DFT results

tetragonal TiZrCN in P4mm was studied in PBEsol, where its atomic volume equals 11.0 Å³/atom.

tetragonal TaCo6Cu in P4/mmm was studied in PBEsol, where its atomic volume equals 11.3 Å³/atom.

monoclinic Na2LaInSe4 in P2/m was studied in r2SCAN-L, where its atomic volume equals 26.2 Å³/atom.

monoclinic LiScTaCoCu2Al3 in Pm ((001) biaxial strain, ε = -1.6%) was studied in PET-MAD-S 1.6 (machine-learned potential), where its atomic volume equals 14.8 Å³/atom.

orthorhombic Sb2S3 in Fddd was studied in MACE-MPA-0 (machine-learned potential), where its atomic volume equals 29.0 Å³/atom. Measurements on Sb2S3 (Pnma) find a volume of 24.25 Å³/atom (diffraction).

Within r2SCAN, hexagonal NdCuAl in P-62m is found to have an atomic volume of 20.2 Å³/atom.

trigonal InGaP2 in P3m1 ((0001) biaxial strain, ε = -1.5%) was studied in PBEsol, where its atomic volume equals 22.2 Å³/atom.

Within r2SCAN, rhombohedral Hg2Zn3Se4Te in R3m (under an applied pressure of 2 GPa) is found to have an atomic volume of 25.7 Å³/atom.

rhombohedral CdBe3S3Te in R3m was studied in N12, where its atomic volume equals 18.1 Å³/atom.

hexagonal SrPdCu4 in P-6m2 ((0001) biaxial strain, ε = -1.5%) was studied in PBEsol, where its atomic volume equals 15.5 Å³/atom.

Ti4WCu3 in P4/mmm (-3% biaxial strain in the (100) plane) was studied in r2SCAN, where its atomic volume equals 14.6 Å³/atom.

Within SevenNet-0 (machine-learned potential), tetragonal ZrO2 in P42/nmc is found to have an atomic volume of 11.8 Å³/atom. As measured, ZrO2 (P42/nmc) has a volume of 11.13 Å³/atom (diffraction).

Within PET-OMat-S+D3(BJ) (machine-learned potential), triclinic C5H12Cl2N4OZn in P-1 (under an applied pressure of 1.5 GPa) is found to have an atomic volume of 9.4 Å³/atom. In experiments on C5H12Cl2N4OZn (P-1) at ambient pressure, the volume is 11.14 Å³/atom (100 K, diffraction).

Ca2V3O8 in C2/m (+1.5% biaxial strain in the (001) plane) was studied in PBEsol, where its atomic volume equals 11.8 Å³/atom.

monoclinic PbSi4O9 in C2 was studied in HISS, where its atomic volume equals 11.0 Å³/atom.

Within r2SCAN+D3(BJ), orthorhombic C14H9I in Pnma is found to have an atomic volume of 11.1 Å³/atom. When it is measured, the volume is 11.48 Å³/atom (293 K, diffraction).

Within r2SCAN, D019 MoIr3 is found to have an atomic volume of 14.5 Å³/atom. Experiment gives it a volume of 14.29 Å³/atom (diffraction).

Rb2Al2Se3S in P1 (at 4 GPa) was studied in PBEsol, where its atomic volume equals 25.4 Å³/atom.

tetragonal AgInSn in P4mm (under an applied pressure of 4 GPa) was studied in MACE-MPA-0 (machine-learned potential), where its atomic volume equals 22.4 Å³/atom.

tetragonal Ag2UO4 in I4/mmm was studied in revTPSS, where its atomic volume equals 15.3 Å³/atom.

trigonal MnNb2S4Se2 in P3m1 (FM) was studied in rVV10, where its atomic volume equals 20.7 Å³/atom.

Within PET-OMat-S (machine-learned potential), orthorhombic TiMnPdCd in Pmmm ((010) biaxial strain, ε = +0.75%) (remark: doubtful: it relaxed to a cell whose proportions differ from the given one's by over 8%) is found to have an atomic volume of 16.0 Å³/atom.

Within PET-OMAD-S (machine-learned potential), SnS2 in P21/c is found to have an atomic volume of 27.9 Å³/atom.

Mg3Cu4Ga in I4/mmm was studied in LDA, where its atomic volume equals 14.1 Å³/atom.

tetragonal Pb4SnS3Se2 in I4/mmm was studied in PET-MAD-S 1.6 (machine-learned potential), where its atomic volume equals 27.5 Å³/atom.

Within PBEsol, orthorhombic YGa in Cmcm (-1% uniaxial deformation along [100]) is found to have an atomic volume of 23.1 Å³/atom. Experiment gives unstrained YGa (Cmcm) a volume of 23.79 Å³/atom (diffraction).

rhombohedral W2S3Se in R3m ((0001) biaxial strain, ε = -3.6%) was studied in PET-MAD-S 1.6+D3(BJ) (machine-learned potential), where its atomic volume equals 17.5 Å³/atom.

Within HSE06, Ba4Pd4Li3AgZn4 in R3m is found to have an atomic volume of 25.2 Å³/atom.

monoclinic Sr2ZnGeN in P21/m was studied in PET-OMat-S (machine-learned potential), where its atomic volume equals 23.8 Å³/atom.

Within rVV10, triclinic C24H15AsF6O8S8 in P-1 is found to have an atomic volume of 11.4 Å³/atom.

tetragonal SiGe7 in P-4m2 (under an applied pressure of 1.5 GPa) was studied in PBEsol, where its atomic volume equals 22.1 Å³/atom.

Within PET-OMat-S+D3(BJ) (machine-learned potential), hexagonal TlGaSSe in P63mc (+1.2% uniaxial deformation along [11-20]) is found to have an atomic volume of 25.8 Å³/atom.